Simulation summary

Ni6Al2B (space group Fm-3m)
functional: r2SCAN
shear modulus of elasticity: 66 GPa
Young's modulus (Y): 178 GPa

trigonal Ca3Ga3TaSi2O14 (calcium tantalum gallium silicate) (space group P321)
functional: r2SCAN
heat of formation: -2.91 eV/atom

monoclinic Al2Si2O7 (space group C2/c)
functional: DD-r2SCANH
calculated energy gap: 9.52 eV

triclinic Fe2GeO5 (space group P-1)
functional: r2SCAN+U
remark: without LO-TO splitting
top zone-centre optical mode: 812 cm^-1

orthorhombic Mg3WN4 (space group Pmn21)
functional: DD-RSH-CAM with spin-orbit coupling
offset of the lowest direct gap above the band gap calculated with DD-RSH-CAM: 0.20 eV

orthorhombic Hf2ZrN4 (space group Cmcm), temperature: 300, mass of: N, mass: 100.0
functional: Boltzmann equation in r2SCAN, with N's mass set to 100
κl,avg (300 K, BTE, r2SCAN, mass of one element modified): 6.61 W/mK
largest principal value of the r2SCAN BTE lattice thermal conductivity tensor at 300 K with the mass of one element artificially altered: 9.66 W/mK
smallest principal component of the lattice thermal conductivity tensor at 300 K from the Boltzmann transport equation with r²SCAN and a modified mass for one element: 4.11 W/mK
κL,max/κL,min at 300 K (r²SCAN, BTE, mass of one element modified): 2.35
orientationally averaged lattice thermal conductivity κl at 300 K with monoisotopic elements and mass substitution on one species (Peierls–Boltzmann equation, r2SCAN): 6.64 W/mK
mean relative phonon linewidth at 300 K (BTE, r2SCAN, one element's mass changed): 1.48 %

B1 aluminium nitride
functional: r2SCAN
density: 4.14 g/cc
ΔE vs. competing phases: 169 meV/atom
cohesive energy (E_coh): 5.65 eV/atom
lab value: AlN (P63mc): cohesive energy = 1113 kJ/mol (heats of formation); AlN (phase not stated): density = 3.26 g/cm³ (298 K, hexagonal)

CsCl-type CaTl (space group Pm-3m)
functional: r2SCAN+rVV10
mean atomic volume: 28.1 Å³/atom
lab value: volume = 28.47 Å³/atom (diffraction)

trigonal Ni3AlO6 (space group P-3m1)
functional: r2SCAN
average interband ε2 from 800 to 2500 nm: 4.5
average C_abs/V of a small sphere in water (λ = 700–1350 nm): 5.4 μm² per μm³
average C_abs/V of a small sphere in water (λ = 400–700 nm): 13.0 μm² per μm³

rhombohedral ZrNbC2 (space group R-3m)
functional: r2SCAN
relative spread of the superconducting gap over the Fermi surface (r2SCAN, with any SOC correction): 32 %
clean-limit London penetration depth (r2SCAN, with any spin-orbit correction): 44 nm
coherence length ξ of the defect-free superconductor from r2SCAN, with any correction for spin-orbit interaction: 88 nm
λ⟨ω²⟩ (r2SCAN, with any SOC correction): 1287 meV²
ω_log (r2SCAN, with any SOC correction): 32.3 meV

CrZn5 (space group Cmmm)
functional: PBEsol, Reuss's bound at 300 K
bulk modulus in the Reuss approximation at 300 K calculated with the PBEsol functional: 91.0 GPa

trigonal MgNi2F6 (space group P-31m)
functional: Boltzmann equation in r2SCAN+U
relative contribution of phonon coherences to the lattice thermal conductivity at 300 K (BTE, r2SCAN+U): 3.44 %
average phonon linewidth-to-frequency ratio at 300 K from the Boltzmann transport equation with r2SCAN+U: 1.22 %

rhombohedral In3SnO6 (space group R-3)
functional: anisotropic Eliashberg theory in r2SCAN
Tc (anisotropic Eliashberg, r2SCAN): 0.0 K

rhombohedral Mn3TeO6 (trimanganese tellurate) (space group R-3)
functional: r2SCAN
net spin moment: 0.00 μ_B/atom

Sr2Bi2Te5 (space group P-3m1), temperature: 600, bands: hse06, carriers: electrons, doping: 19
functional: r2SCAN's bands fitted to HSE06's (without spin-orbit coupling)
input band gap at the HSE06 level: 1.08 eV

SrLaCuS3 (space group Pnma)
functional: r2SCAN
lattice thermal conductivity κa at 300 K from r2SCAN BTE calculations: 2.15 W/mK
b-axis lattice thermal conductivity at 300 K from the Boltzmann transport equation with r2SCAN: 2.78 W/mK
phonon thermal conductivity along the c axis at 300 K from r2SCAN Boltzmann transport calculations: 2.01 W/mK
Λ50 at 300 K (phonon BTE, r2SCAN): 25.8 nm
isotope-pure κph at T = 300 K, averaged over directions (BTE, r2SCAN): 2.32 W/mK
four-phonon contribution to the total scattering rate of heat-carrying phonons at 300 K (BTE, r2SCAN): 6.4 %

orthorhombic Sc2ZrN3 (space group Immm)
functional: PBEsol
logarithmic average phonon frequency ω_log: 45.9 meV
clean-limit London penetration depth: 40 nm
superconducting coherence length in the clean limit: 6649 nm
λ⟨ω²⟩: 871 meV²

orthorhombic Ti5Rh6Cu (space group Immm)
functional: r2SCAN
net spin moment: 0.00 μ_B/atom

rhombohedral Li3TbTe3 (space group R-3), (11-26)-oriented surface
functional: r2SCAN
specific surface energy: 0.35 J/m²

orthorhombic V2Cu (space group Immm)
functional: r2SCAN, with independent particles
film k at 365 nm: 3.27
refractive index n of the film at 365 nm: 2.57

orthorhombic Tb2ZrSe5 (space group Pnma)
functional: r2SCAN
remark: 4f moments left out
net spin moment: 0.00 μ_B/atom

Mn8Ir (space group I4/mmm), (101) surface
functional: r2SCAN
specific surface energy: 1.96 J/m²

monoclinic Ag2HgSiTe3Se (space group Cm), (11-1)-oriented surface
functional: r2SCAN+rVV10
specific surface energy: 0.38 J/m²

Sc2Se3 (space group Fddd)
functional: r2SCAN+rVV10
shear modulus of elasticity: 37 GPa
Young's modulus (Y): 91 GPa